Simulation summary

r2SCANh run on Be₈Cd₇MgO₁₆ in I4̄, #82 finished: average volume per atom = 10.1 A^3/atom
r²SCAN run on GaCo₃C in Pm3̄m, #221 finished: average volume per atom = 10.4 A^3/atom
r2SCAN+rVV10 run on SnTe₂ in P3̄m1, #164 finished: average volume per atom = 30.9 A^3/atom
r2SCAN+U run on Fe₃CaSi₄O₁₂ in C2, #5 finished: average volume per atom = 11.2 A^3/atom
r²SCAN run on GaLaGe in P3m1, #156 finished: average volume per atom = 23.7 A^3/atom
r²SCAN run on CsDySiS4 in P212121 finished: average volume per atom = 27.1 A^3/atom [lab value: volume 26.71 Å³/atom (diffraction)]
r²SCAN run on ZnPt₅Si in P4/mmm, #123 finished: average volume per atom = 15.2 A^3/atom
r2SCAN+U run on Ni₇MgBi₁₆O₄₈ in C2/m, #12 finished: average volume per atom = 12.6 A^3/atom
r2SCAN+rVV10 run on ScHf3Si4 in Pm finished: average volume per atom = 17.0 A^3/atom
r²SCAN run on GaCo₂Hf₂ in P4/mbm, #127 finished: average volume per atom = 15.8 A^3/atom
r²SCAN run on Ca₄B₆O₁₃ in I4̄3m, #217 finished: average volume per atom = 10.7 A^3/atom
r²SCAN run on Bi₂NiPr in P4/nmm, #129 finished: average volume per atom = 25.7 A^3/atom